crystal, space group, measured, method, result
Sc2SrS4, Pnma, -, r2SCAN+rVV10, density 3.38 g/cm³; energy above competing phases -48 meV/atom; cohesive energy 5.58 eV/atom
wurtzite InAs, -, "InAs (F-43m): cohesive energy 3.1 eV per atom (298 K); InAs (sphalerite, F-43m): density 5.66 g/cm³", r2SCAN+rVV10, density 5.60 g/cm³; energy above competing phases 7 meV/atom; cohesive energy 3.21 eV/atom
Be2LiK3F8, P-3m1, -, DFT (r2SCAN), density 2.73 g/cm³; cohesive energy 4.67 eV/atom
Ti3N, P6322, -, DFT (r2SCAN), density 4.75 g/cm³; energy above competing phases 14 meV/atom; cohesive energy 5.79 eV/atom; states at Fermi level 0.35 per eV per atom
InTiGePSe6, R3, -, optB88-vdW, density 4.76 g/cm³; energy above competing phases 85 meV/atom
MgSi2H2Br2, R-3m, -, r2SCAN+rVV10, density 2.75 g/cm³; energy above competing phases 30 meV/atom; cohesive energy 3.43 eV/atom
BiSbB3N3, P3, -, rev-vdW-DF2, density 4.70 g/cm³; energy above competing phases 53 meV/atom
BN, F-43m, "density 3.48 g/cm³ (cubic, zincblende, theoretical density), cohesive energy 6.76 eV per atom (with the zero-point energy taken out)", r2SCAN+rVV10, density 3.51 g/cm³; energy above competing phases 22 meV/atom; cohesive energy 6.94 eV/atom
GaZn2Mo, P4/mmm, -, DFT (r2SCAN), density 8.59 g/cm³; energy above competing phases 86 meV/atom; cohesive energy 2.89 eV/atom; states at Fermi level 0.49 per eV per atom
antifluorite PbMg2, -, density 5.1 g/cm³ (antifluorite), DFT (r2SCAN), density 5.37 g/cm³; energy above competing phases -43 meV/atom; cohesive energy 2.24 eV/atom
Os4TbB4, P42/n, -, r2SCAN+rVV10, density 14.24 g/cm³; energy above competing phases 12 meV/atom; states at Fermi level 0.75 per eV per atom
Ni2CoHoB2, Cmmm, -, DFT (r2SCAN), density 9.33 g/cm³; energy above competing phases 33 meV/atom; states at Fermi level 0.34 per eV per atom
InNb2Zr2, I4/mmm, -, DFT (r2SCAN), density 7.69 g/cm³; energy above competing phases 53 meV/atom; cohesive energy 5.47 eV/atom; states at Fermi level 1.00 per eV per atom
MgGeN2, I-42d, "MgGeN2 (Pna21): density 4.41 g/cm³ (X-ray density, X-ray powder diffraction)", DFT (r2SCAN), density 4.43 g/cm³; energy above competing phases 27 meV/atom; cohesive energy 4.50 eV/atom
Mn5HgTl2Rb2Te8, P21212, -, r2SCAN+rVV10, density 5.96 g/cm³; energy above competing phases 13 meV/atom; cohesive energy 3.12 eV/atom
WZr3N6, Cmc21, -, DFT (r2SCAN), density 7.19 g/cm³; energy above competing phases -11 meV/atom; cohesive energy 6.79 eV/atom
baddeleyite-type TiO2, -, density 4.72 g/cm³ (akaogiite); TiO2 (phase not stated): cohesive energy 435 kcal/mol, DFT (r2SCAN), density 4.57 g/cm³; energy above competing phases 41 meV/atom; cohesive energy 6.74 eV/atom
Ti8O5N3F8, Pm, -, DFT (r2SCAN), density 3.96 g/cm³; energy above competing phases 141 meV/atom; cohesive energy 6.03 eV/atom
Ga2Zr, Cmmm, -, DFT (r2SCAN), density 7.21 g/cm³; energy above competing phases 26 meV/atom; cohesive energy 4.41 eV/atom; states at Fermi level 0.31 per eV per atom
VBaCsO4, P212121, -, DFT (r2SCAN), density 4.96 g/cm³; energy above competing phases -16 meV/atom; cohesive energy 5.54 eV/atom
ZrBa2PoO6, Fm-3m, -, DFT (r2SCAN), density 6.95 g/cm³; energy above competing phases 25 meV/atom; cohesive energy 5.65 eV/atom
Re2WTa, Fm-3m, -, DFT (r2SCAN), density 19.45 g/cm³; cohesive energy 7.97 eV/atom; states at Fermi level 0.521 per eV per atom
AlLaCaSi2, Pnma, -, DFT (PBEsol), density 3.97 g/cm³; energy above competing phases 87 meV/atom; states at Fermi level 0.31 per eV per atom
MgB2S4, Imma, -, DFT (r2SCAN), density 2.23 g/cm³; energy above competing phases 150 meV/atom; cohesive energy 4.39 eV/atom
PtSn3Se4S4, P-3m1, -, r2SCAN+rVV10, density 5.85 g/cm³; energy above competing phases 24 meV/atom; cohesive energy 3.78 eV/atom
Na2H2O2P2F12, P-1, -, r2SCAN+rVV10, density 2.71 g/cm³; energy above competing phases 71 meV/atom; cohesive energy 4.01 eV/atom
MoHfTeSe3, P-3m1, -, rev-vdW-DF2, density 7.45 g/cm³; energy above competing phases 60 meV/atom; states at Fermi level 0.11 per eV per atom
ordered CdTe0.75S0.25, P3m1, -, DFT (r2SCAN), density 5.50 g/cm³; energy above competing phases 39 meV/atom; cohesive energy 2.34 eV/atom
SrAc2MoO6, P21/c, -, r2SCAN+U, density 7.77 g/cm³; energy above competing phases 34 meV/atom
AlTaSi, Cmcm, -, DFT (PBEsol), density 8.61 g/cm³; energy above competing phases 91 meV/atom; states at Fermi level 0.22 per eV per atom
Ni3Mg2O8, C2/m, -, r2SCAN+U, density 4.68 g/cm³; energy above competing phases 74 meV/atom
SnHf4Pt5S20, C2/m, -, r2SCAN+rVV10, density 6.38 g/cm³; energy above competing phases 28 meV/atom; cohesive energy 5.05 eV/atom